First-principles data

YCd4O(BO3)3 in Cm, #8 by PBE+D3 → atomic volume 12.1 Å³ per atom; vs experimental value: volume = 11.94 Å³/atom (293 K, diffraction)
GdAlO3 perovskite in Pnma, #62 by LAK → site-resolved spin magnetic moment of Gd 6.92 Bohr magnetons; vs experimental value: ordered moment = 6.1 μB (for Gd, below 0.83 of the Néel temperature, neutron diffraction)
Ba3Sr2Ti5O15 in C2/m, #12, on the r2SCAN structure by mBJ → calculated electronic band gap 2.58 eV; vs experimental value: Ba0.6Sr0.4TiO3 (alloy, Pm-3m): optical gap = 3.1 eV (ceramic, UV-vis absorption)
Cs2SnP2Se6 in P21/c by GGA-PBE → formation energy per atom -0.62 eV per atom
Cs2Cd3Te4 in Ibam, #72, on the r2SCAN+rVV10 structure by HSE → calculated smallest valence-to-conduction band separation at the same k-point 2.49 eV; vs experimental value: band gap = 2.45 eV (single crystal, direct, undoped)
Bi-I by HSEsol → lattice parameter a 4.487 Å, unit-cell parameter c 11.841 Å; vs experimental value: a = 4.55, c = 11.85 Å (R-3m)
chalcopyrite ZnSiP2 by HSEsol → bulk modulus B0 98 GPa; vs experimental value: bulk modulus = 97.5 GPa (powder)
LaAu in Pnma, #62 by r2SCANh → atomic volume 27.7 Å³ per atom
NaSb in P2_1/c, #14 by LAK → lattice parameter a 6.898 Å, unit cell dimension b 6.353 Å, unit-cell parameter c 12.704 Å, angle between the a and c axes 117.51 degrees; vs experimental value: a = 6.8, b = 6.34, c = 12.48 Å (experimental cell quoted from Crystal Structures 1, on the paper's own axes)
YCo3B2 in P6/mmm by r2SCAN0 → formation energy per atom -0.27 eV per atom
W5Si3-type V5Si3 by GGA-PBEsol → site-resolved spin magnetic moment of V 0.00 Bohr magnetons
3C-SiC by revPBE+D3 → static relative permittivity 10.2; vs experimental value: static permittivity = 9.7 (3C, 300 K)
spinel FeCr2O4 by RPBE → atomic volume 10.9 Å³ per atom; vs experimental value: volume = 10.50 Å³/atom (diffraction)
1:2 ordered perovskite Ba3MgNb2O9 by r2SCAN+D4 → calculated electronic band gap 3.31 eV
monoclinic CaSi2O5 by r2SCAN+D4 → bulk modulus B0 184 GPa; vs experimental value: bulk modulus = 178.2 GPa (titanite structure, A2/a, isothermal, high-pressure phase, K' fixed at 4, high-pressure X-ray diffraction)
BaSnS2 in P2_1/c, #14 by GGA-PBEsol → formation energy per atom -1.34 eV per atom